DFT results

When GaAsO4 (P3121) is measured, the volume is 13.61 Å³/atom (173 K, diffraction). According to r²SCAN, GaAsO$_4$ (space group C2/m) has a volume of 11.0 Å³/atom. According to GGA-PBEsol, Cs$_2$Hg$_2$Se$_3$ (space group C2/m) has a volume of 34.7 Å³/atom. As measured, unstrained Na2O (Fm-3m) has a volume of 14.25 Å³/atom (diffraction). According to r²SCAN0, Na$_2$O (space group Fd$\bar{3}$m) (ε$_{biax}$ = -2% in the (111) plane) has a volume of 39.8 Å³/atom. According to AM05, Pb$_2$SnSSe$_2$ (space group P$\bar{3}$m1) has a volume of 27.6 Å³/atom. According to MACE-MPA-0 (machine-learned potential), MnCo$_3$ (space group P6$_3$/mmc) (ε$_{biax}$ = +1% in the (0001) plane) has a volume of 11.3 Å³/atom. According to HSE, RbCuMnTe$_2$ (space group I$\bar{4}$m2) has a volume of 30.0 Å³/atom. At the r²SCAN level, KV$_2$Br$_6$ (space group P$\bar{3}$1m) (spin-restricted) shows a volume of 30.0 Å³/atom. In experiments on CO2 (Pa-3) at ambient pressure, the volume is 14.82 Å³/atom (150 K, diffraction). At the SCAN+rVV10 level, CO$_2$ (space group P4$_2$/mnm) (at p = 1 GPa) shows a volume of 12.1 Å³/atom. When TiTe (P63/mmc) at ambient pressure is measured, the volume is 20.34 Å³/atom (diffraction). At the r²SCAN+D3(BJ)-ATM level, NiAs-type TiTe (at p = 4.5 GPa) shows a volume of 20.0 Å³/atom. At the GGA-PBEsol level, Hg$_3$Zn$_2$S$_5$ (space group I$\bar{4}$m2) shows a volume of 22.8 Å³/atom. At the SevenNet-l3i5 (machine-learned potential) level, Cs$_3$NaSe$_4$ (space group Immm) shows a volume of 41.4 Å³/atom. According to r²SCAN, Mg5BeSSe5 (space group R3) has a volume of 23.9 Å³/atom. According to GGA-PBEsol, Pt$_7$Ge (space group Fm$\bar{3}$m) has a volume of 15.0 Å³/atom. According to SevenNet-l3i5 (machine-learned potential), LiIn$_7$ (space group Fm$\bar{3}$m) has a volume of 26.0 Å³/atom. At the GGA-PBEsol level, Fe$_2$PtAu$_3$Ir$_2$ (space group Pmmm) (ε$_{biax}$ = +0.8% in the (010) plane) shows a volume of 14.9 Å³/atom. At the r²SCAN level, YPd$_2$Sn$_2$ (space group I4/mmm) shows a volume of 22.0 Å³/atom. According to r²SCAN+rVV10, TiV5W2 (space group I4/mmm) has a volume of 14.2 Å³/atom. According to r²SCAN, KAuS$_2$ (space group Cmcm) has a volume of 31.6 Å³/atom. At the GFN1-xTB (tight binding) level, B$_4$N$_2$PAs (space group Cm) (remark: doubtful: it relaxed to a cell whose proportions differ from the given one's by over 8%) shows a volume of 9.9 Å³/atom. At the rev-vdW-DF2 level, Sr$_3$Bi$_2$Se$_6$ (space group R$\bar{3}$m) shows a volume of 29.8 Å³/atom. According to HSE, K$_4$IrS$_4$ (space group C2/m) (remark: not the ground state) has a volume of 29.3 Å³/atom. At the PET-OMat-S (machine-learned potential) level, KNaCu$_2$S$_2$ (space group Cm) (Cm ordered phase, 64% dissimilar pairs) shows a volume of 20.3 Å³/atom. At the optB86b-vdW level, LuNiGa$_5$ (space group P4/mmm) shows a volume of 16.7 Å³/atom. At the BEEF-vdW level, Ba$_4$PtLi (space group C2/m) shows a volume of 51.4 Å³/atom.